Simulation summary

[PBE] rhombohedral MoV2TaSe6 (space group R3), (0001)-plane biaxial strain: +2.25%, cell clamped out of plane (remark: doubtful: the smearing may have much effect on the result): net moment = 0.29 μB per atom
[EAM (force field)] Ti (space group Fm-3m), -3% biaxial strain in the (110) plane: volume = 17.2 Å³ per atom [observed: unstrained Ti (P63/mmc): volume 17.66 Å³/atom (diffraction)]
[r2SCAN+rVV10] orthorhombic CuCo (space group Cmmm): density of states within about 0.2 eV of the Fermi level = 0.631 states/eV per atom, mean Fermi velocity = 4.530 10⁵ m/s, spin polarisation near the Fermi level = -57.31 %, largest spin moment on one atom = 1.889 μB
[LDA] Al3P2As (space group Imm2) (remark: without LO-TO splitting): top optical phonon = 440 cm⁻¹
[mBJ] Na4HgAs2 (space group R-3m): mean electron mass = 0.28 electron masses
[PBEsol] rhombohedral In3ScO6 (space group R3), uniaxial strain ε = -1% along [0001]: energy relative to the unstrained cell = 0.684 meV/atom, uniaxial stress, positive in tension = -1.537 GPa
[PET-OMAD-S (machine-learned potential)] rhombohedral AlZn2Li2Sb (space group R3m), uniaxial strain ε = +1% along [0001]: volume = 18.3 Å³ per atom
[PBE+D3(BJ)] monoclinic ordered MoS1.25Se0.75 (space group Pm): lattice constant a = 5.529 Å, lattice constant b = 3.196 Å, lattice constant c = 12.36 Å, density = 5.937 g/cm³, mean distance to the nearest neighbour = 2.428 Å, β of the conventional cell = 90.48 °
[PBEsol] pre-perovskite PbTiO3 (space group I4/m): calculated band gap = 2.17 eV
[PBE] LaCo2P2 (space group I4/mmm), on the lattice of LaCo2B2: calculated band gap = 0.00 eV
[PBEsol] orthorhombic BaSi6N8 (space group Imm2), +1.8% [001]/[010] shear strain: hole mass (harmonic mean over directions) = 1.758 m_e, energy relative to the unstrained cell = 0.909 meV/atom, shear stress = 1.350 GPa
[optB88-vdW] NiAs-type SnPt, uniaxial strain ε = -1% along [11-20]: volume = 21.5 Å³ per atom [observed: unstrained SnPt (P63/mmc): volume 19.91 Å³/atom (diffraction)]